Calculated properties

With r2SCAN, we obtain for La2 Mg1 O6 Zr1 (C2/m) (remark: the crystal is unstable) an energy to give off O2 of 11.38 eV per molecule.
Calculations on Fe2 Ge1 Ni3 O8 (R-3m) with r2SCAN yield a volume of 10 Å³/atom.
Calculations on Be13 C5 N2 (I-4m2) with PBE yield a density of 2.50 g/cm³, an energy above competing phases of 48 meV/atom and a cohesive energy of 5.31 eV/atom.
Calculations on Gd1 Ir5 (P6/mmm) with r2SCAN yield a formation energy of -0.3 eV/atom.
Calculations on Cu2ZnSiTe4 (Pc) with HSE06 yield a calculated least direct gap of 1.56 eV. In experiments on Cu2ZnSiTe4 (tetragonal, I-42m), the band gap is 1.47 eV.
With HSE06, we obtain for Cs2LiFe(CN)6 (Fm-3m) a calculated band gap of 2.6 eV.
With HSE06, we obtain for Cs2 F6 Li1 Y1 (Fm-3m) a calculated band gap of 9.8 eV.
With r2SCAN+D4, we obtain for Li1 Se2 Y1 (R-3m) a calculated band gap of 1.9 eV.
Calculations on BaIn2Se4 (P4/nbm) with r2SCAN yield a volume of 32 Å³/atom.
Calculations on Ni1 O5 P1 V1 (C2/m) with r2SCAN+U yield a formation energy of -2.2 eV/atom.
With r2SCAN+rVV10, we obtain for LiCu2TaSe4 (I-42m) a calculated band gap of 2.0 eV.
Calculations on LaRh2Ga3 (P6/mmm) with PBE yield a density of 8.38 g/cm³, an energy above competing phases of 45 meV/atom, a cohesive energy of 4.63 eV/atom and a states at Fermi level of 0.85 per eV per atom.
Calculations on Be2 F6 Mn1 (C2/c) with r2SCAN+U yield a density of 2.91 g/cm³ and an energy above competing phases of 18 meV/atom.
With r2SCAN, we obtain for Al1 Bi1 Mg2 O6 (R3) a volume of 11 Å³/atom.
With r2SCAN+rVV10, we obtain for Na3 S4 Sb1 (I-42m) a volume of 28 Å³/atom. Experimentally, Na3 S4 Sb1 (P-421c) has a volume of 23.39 Å³/atom (diffraction).
With r2SCAN+rVV10, we obtain for La1 N4 P1 Zr1 (Cmcm) a formation energy of -1.5 eV/atom.
Calculations on La2 Mo1 O6 (I-42m) with r2SCANh yield a net magnetic moment of 0.0 μB/atom.
With HSE06, we obtain for Cs2 O4 W1 (C2/m) a calculated band gap of 6.3 eV.
Calculations on Co1 Ga2 Mn5 (Amm2) with r2SCAN yield a largest atomic moment of 3.80 μB, a magnetisation of 1.25 T, a size of the spin polarisation at Fermi level of 11 % and a lead of parallel spins over the best other order of -48 meV per magnetic atom.
Calculations on Ta3Nb4B2C6 (P-6m2) with r2SCAN yield a formation energy of -0.6 eV/atom.
Calculations on F6 Na1 Rb2 Sn1 (Fm-3m) with r2SCAN yield a volume of 17 Å³/atom.
Calculations on FeCrCl4 (P21212) with r2SCAN+U+rVV10 yield a spin polarisation of a current along its best direction of 0.0 %, a largest altermagnetic splitting of 0.00 eV, a mean altermagnetic splitting of 0.000 eV and a lead of the best altermagnetic order over the best other of -7.9 meV per magnetic atom.
Calculations on Ca1 Ge2 La1 Mn2 (P4mm) with PBE yield a formation energy of -0.4 eV/atom.
With PBE, we obtain for Ce3 Ga1 (Pm-3m) a volume of 25 Å³/atom.
Calculations on Cr3V2O10 (P21/c) with r2SCAN+U yield a largest atomic moment of 2.32 μB, a magnetisation of 0.64 T, a size of the spin polarisation at Fermi level of 100 % and a lead of parallel spins over the best other order of 17 meV per magnetic atom.
Calculations on B2 O3 (P3_2) with r2SCAN0 yield a volume of 7 Å³/atom. When B2 O3 (P3121) is measured, the volume is 9.05 Å³/atom (diffraction).
Calculations on Br1 Te2 (C2/m) with rev-vdW-DF2 yield a volume of 34 Å³/atom. When Br1 Te2 (Pnma) is measured, the volume is 31.98 Å³/atom (diffraction).
With PBEsol+DMFT at 600 K, paramagnetic, we obtain for Al1 Cr1 O3 (R32) (double counting: following, kelvin: 600) a gap of the paramagnet by DMFT of 3.1 eV, a paramagnet's largest lasting local moment along one axis by DMFT of 2.9 μB and a largest instantaneous local moment along one axis by DMFT of 3.07 μB.
With r2SCAN, we obtain for V2Mn2FeB2 (Pmmn) a density of 6.42 g/cm³, an energy above competing phases of 34 meV/atom, a cohesive energy of 5.18 eV/atom and a states at Fermi level of 0.40 per eV per atom.
Calculations on MnCoIrSi (P4/nmm) with r2SCAN yield a volume of 12 Å³/atom.
With PBEsol, at 300 K with vibrations, we obtain for LiGeBO4 (I-4) a volume at 300 K with vibrations by PBEsol of 10.19 Å³ per atom. Measurements on LiGeBO4 (I-4) find a volume of 9.99 Å³/atom (diffraction).
With r2SCAN, we obtain for Ga1 K2 Te4 Y1 (P-1) a net magnetic moment of 0.0 μB/atom.